Calculated properties

Calculations on chromous chloride [Pnnm, No. 58] (u: 5.7, double counting: following, kelvin: 600) with PBEsol+DMFT at 600 K with U = 5.7 eV, paramagnetic yield an energy gap from paramagnetic DMFT of 2.1 eV, a maximum single-axis long-lived local moment of the paramagnetic phase from DMFT of 4.0 μB and a largest equal-time local moment ⟨m_z²⟩^(1/2) from dynamical mean-field theory (DMFT) of 4.01 μB.
With DFT (PBEsol), we obtain for YCo3Ni2 [P6/mmm, No. 191] a calculated VBM–CBM gap of 0.0 eV.
With r2SCAN meta-GGA, we obtain for Ti3AuN [Pm-3m, No. 221] a cell volume per atom of 14 Å³ per atom.
Calculations on potassium metagallate [P41212, No. 92] with r2SCAN meta-GGA yield a net magnetization of 0.0 μ_B/atom.
With r2SCAN+rVV10, we obtain for CsLiCd2Te3 [P2221, No. 17] a formation energy of -0.9 eV/atom.
With DFT (PBE), we obtain for Ba2CaBiO6 [R-3, No. 148] a cell volume per atom of 17 Å³ per atom.
With r2SCAN meta-GGA, we obtain for CaNi4Si2 [P42/mnm, No. 136] a density of 5.95 g/cc, a formation energy with respect to competing phases of 26 meV per atom, a crystal binding energy relative to isolated atoms of 4.80 eV/atom and a density of states at the Fermi level of 0.51 per eV per atom.
With r2SCAN+rVV10, we obtain for Ba2SbI [Fm-3m] a net magnetization of 0.0 μ_B/atom.
Calculations on Li2Mn3O(BO3)2 [Cc, No. 9] with r2SCAN meta-GGA yield a cell volume per atom of 10 Å³ per atom.
Experimentally, NbSe2 (P63/mmc) has a density of 6.3 g/cm³. Calculations on 3R-niobium diselenide with vdW-DF-cx yield a density of 6.51 g/cc, a formation energy with respect to competing phases of 6 meV per atom and a density of states at the Fermi level of 0.93 per eV per atom.
Calculations on CoFeO2(OH)2 [P21/c] with r2SCAN+rVV10 yield a modulus of rigidity of 117 GPa and a Young's modulus of 294 GPa.
Calculations on BaPtTe [P213, No. 198] with HSE06 hybrid DFT yield a calculated VBM–CBM gap of 0.8 eV.
With r2SCAN+U+rVV10, we obtain for MnSbF8 [C2, No. 5] a density of 4.30 g/cc and a formation energy with respect to competing phases of 40 meV per atom.
With r2SCAN meta-GGA, we obtain for LaEuIn4 [P63/mmc, No. 194] a net magnetization of 1.2 μ_B/atom.
In the lab, Na3BiO4 (P2/c) shows a volume of 13.08 Å³/atom (diffraction). Calculations on Na3BiO4 [P2/c, No. 13] with DFT (PBE) yield a cell volume per atom of 14 Å³ per atom.
With r2SCAN+U, we obtain for NiMn2O6 [P42/mnm, No. 136] a density of 5.41 g/cc and a formation energy with respect to competing phases of 130 meV per atom.